I2Ni2OS (Pmm2, #25) by rev-vdW-DF2 → volume 21.0 Å³/atom
O6Pb2SnTi (Pmm2, #25) by PBE (remark: doubtful: it includes the strain energy of another functional's geometry) → formation energy -1.77 eV/atom
ordered Cs0.5Rb0.5 (P4/mmm, #123), -3.6% biaxial strain in the (001) plane by SCAN (remark: doubtful: it relaxed to a cell whose proportions differ from the given one's by over 8%) → density of states within about 0.2 eV of the Fermi level 0.971 states/eV per atom, mean Fermi velocity 5.171 10⁵ m/s, energy relative to the unstrained cell 2.142 meV/atom, mean in-plane stress, positive in tension -0.028 GPa
S2Te2VW (P3m1, #156), +4.5% biaxial strain in the (0001) plane, other dimensions held by LDA → density of states at the Fermi level 0.516 states/eV per atom, spin polarisation near the Fermi level -68.94 %, largest spin moment on one atom 0.548 μB
BGaPSb (P3m1, #156), +1.6% biaxial strain in the (10-10) plane, other dimensions held by GLLB-SC → calculated band gap 0.82 eV
AuNi5Sn2 (Amm2, #38), -3% uniaxial strain along [010] by PBE → density of states within about 0.2 eV of the Fermi level 0.559 states/eV per atom
Co6Ge6Zr (P6/mmm, #191) by PET-OMAD-S (machine-learned potential) → volume 12.7 Å³/atom; vs measured: volume = 13.32 Å³/atom (diffraction)
HfZn2Ge (P4/mmm) by r²SCAN → formation energy -0.31 eV/atom
O3SiZn (C2/m, #12) by LDA → shear modulus (Hill average) 59.47 GPa, Young's modulus (Hill average) 161.8 GPa, Poisson's ratio (Hill average) 0.360, longitudinal speed of sound in a polycrystal 7.286 km/s, transverse speed of sound in a polycrystal 3.408 km/s
CdPb3Te4 (R-3m, #166) by PBEsol → density 8.148 g/cm³, mean distance to the nearest neighbour 3.142 Å, lattice constant a 4.483 Å, lattice constant c 43.72 Å, mean distance from the Te site to its 6 nearest neighbours 3.167 Å
O6Pb2SnZr (P4mm, #99) by PBEsol → volume 14.1 Å³/atom
L12 AuAg3 (Pm-3m) by r²SCAN → volume 17.3 Å³/atom